{"formula": "strontium platinum oxide (Sr2PtO4)", "sg": "Cmmm", "xc": "WC", "calculated minimum direct band gap [eV]": 1.088}
{"formula": "Ti2N2O", "sg": "I4/mmm", "case": "constrained to the Zr2N2O lattice", "xc": "rSCAN", "calculated minimum direct band gap [eV]": 1.369}
{"formula": "strontium tin sulfide (SrSnS2)", "sg": "Pm", "case": "constrained to the SrGeS2 lattice", "xc": "ωB97X", "calculated minimum direct band gap [eV]": 4.948}
{"formula": "cesium lithium platinum fluoride (CsLiPtF6)", "sg": "P312", "case": "constrained to the RbLiPtF6 lattice", "xc": "DFT-HSE06", "calculated minimum direct band gap [eV]": 4.981}
{"formula": "indium aluminum molybdenum oxide (InAlMo2O8)", "sg": "P-3m1", "case": "ε_biax = +0.5% in the (0001) plane", "xc": "DD-r2SCANH", "calculated minimum direct band gap [eV]": 5.246}
{"formula": "GaGeTe", "sg": "C2/m", "case": "+1.5% uniaxial strain along [100]", "xc": "DFT-HSE06", "calculated minimum direct band gap [eV]": 0.734}
{"formula": "Ge4F4I3Br", "sg": "Cm", "xc": "DFT-HSE06", "calculated minimum direct band gap [eV]": 3.420}
{"formula": "NaCaCoH6", "sg": "F-43m", "xc": "DFT (LDA)", "calculated minimum direct band gap [eV]": 1.819}
{"formula": "sodium copper oxide (Na5CuO4)", "sg": "C2/m", "xc": "r2SCAN+D3(BJ)", "calculated minimum direct band gap [eV]": 1.272}
{"formula": "orthorhombic tridymite (SiO2)", "sg": "C222_1", "case": "ε_biax = -2% in the (100) plane", "experimental value": "unstrained SiO2 (P42/mnm): optical gap = 8.75 eV (single crystal, 290 K, optical absorption threshold)", "xc": "DFT-r2SCAN", "calculated minimum direct band gap [eV]": 6.429}
{"formula": "BaSi6N8O", "sg": "Imm2", "case": "under an applied pressure of 9 GPa", "xc": "DFT-HSE06", "calculated minimum direct band gap [eV]": 5.740}
{"formula": "alpha-PbO", "sg": "P4/nmm", "case": "+0.8% uniaxial strain along [100]", "experimental value": "unstrained PbO (P4/nmm): smallest direct gap = 2.84 eV (300 K, optical absorption)", "xc": "CAM-B3LYP", "calculated minimum direct band gap [eV]": 5.916}
{"formula": "HgZn4Te4S", "sg": "I-4", "xc": "r2SCAN+rVV10", "calculated minimum direct band gap [eV]": 1.252}
{"formula": "cesium silver rhodium chloride (CsAg2RhCl6)", "sg": "R-3", "xc": "DD-RSH-CAM", "calculated minimum direct band gap [eV]": 5.356}
{"formula": "potassium sodium lithium selenide (K2NaLiSe2)", "sg": "P-4m2", "xc": "AK13", "calculated minimum direct band gap [eV]": 5.806}
{"formula": "zirconium tin selenide (ZrSn2Se6)", "sg": "C2/m", "xc": "DFT-HSE06", "calculated minimum direct band gap [eV]": 1.006}
{"formula": "InAlAsSb", "sg": "Pmm2", "case": "ε_biax = -3.6% in the (100) plane", "xc": "DFT-HSE06", "calculated minimum direct band gap [eV]": 0.967}
{"formula": "ordered ZnSe0.5Te0.5", "sg": "R3m", "case": "ε_biax = +1% in the (0001) plane", "experimental value": "unstrained ZnSe0.5Te0.5 (alloy, F-43m): band gap = 2.3 eV", "xc": "DFT (LDA)", "calculated minimum direct band gap [eV]": 0.356}
{"formula": "TiTeHBr", "sg": "R3m", "case": "constrained to the ZrTeHBr lattice", "xc": "rVV10", "calculated minimum direct band gap [eV]": 1.120}
{"formula": "3R-MoS2", "xc": "DFT-HSE06", "calculated minimum direct band gap [eV]": 2.158}
{"formula": "cesium zinc gallium selenide (CsZn2GaSe4)", "sg": "I222", "xc": "DFT-PBEsol", "calculated minimum direct band gap [eV]": 1.697}
{"formula": "fluorite-type SrCl2", "sg": "Fm-3m", "experimental value": "band gap = 7.5 eV (Cl K and L2)", "xc": "GW (G₀W₀@LDA)", "calculated minimum direct band gap [eV]": 7.944}
{"formula": "BaCdOPo", "sg": "P6_3mc", "case": "+2.25% biaxial strain parallel to (10-10), zero out-of-plane strain", "xc": "DD-RSH-CAM", "remark": "doubtful: the k-mesh, or the interpolation on it, may be too coarse", "calculated minimum direct band gap [eV]": 1.365}
{"formula": "barium tin oxide (Ba2SnO4)", "sg": "Fddd", "xc": "r2SCANh", "calculated minimum direct band gap [eV]": 4.085}
{"formula": "CdPb5Se6", "sg": "C2/m", "xc": "DFT-r2SCAN", "calculated minimum direct band gap [eV]": 1.090}
{"formula": "Cs2BiOF5", "sg": "I4mm", "case": "constrained to the Cs2SbOF5 lattice", "xc": "GW (G₀W₀@HSE06)", "calculated minimum direct band gap [eV]": 5.689}
{"formula": "ordered InSe2.5S0.5", "sg": "P1", "case": "[001] axis strained uniaxially by +1%", "xc": "HSE06+D3(BJ)", "calculated minimum direct band gap [eV]": 1.476, "energy difference ΔE with respect to the unstrained lattice [meV atom⁻¹]": 0.270, "uniaxial stress σ (positive in tension) [GPa]": 0.315}
{"formula": "NaHS", "sg": "P2_1/m", "case": "constrained to the NaHSe lattice", "xc": "CAM-B3LYP", "calculated minimum direct band gap [eV]": 6.799}
{"formula": "MgY2SiO6", "sg": "I4/m", "xc": "DFT (LDA)", "calculated minimum direct band gap [eV]": 3.654}
{"formula": "half-Heusler LiMgBi", "sg": "F-43m", "experimental value": "band gap = 0.4 eV (antifluorite type)", "xc": "DFT (LDA)", "calculated minimum direct band gap [eV]": 0.671}
{"formula": "MgCd5Se4Te2", "sg": "P31m", "case": "constrained to the MgZn5Se4Te2 lattice", "xc": "B3PW91", "calculated minimum direct band gap [eV]": 2.332}
{"formula": "ordered Cs0.6Li0.4I", "sg": "Imm2", "xc": "B3PW91", "calculated minimum direct band gap [eV]": 5.056}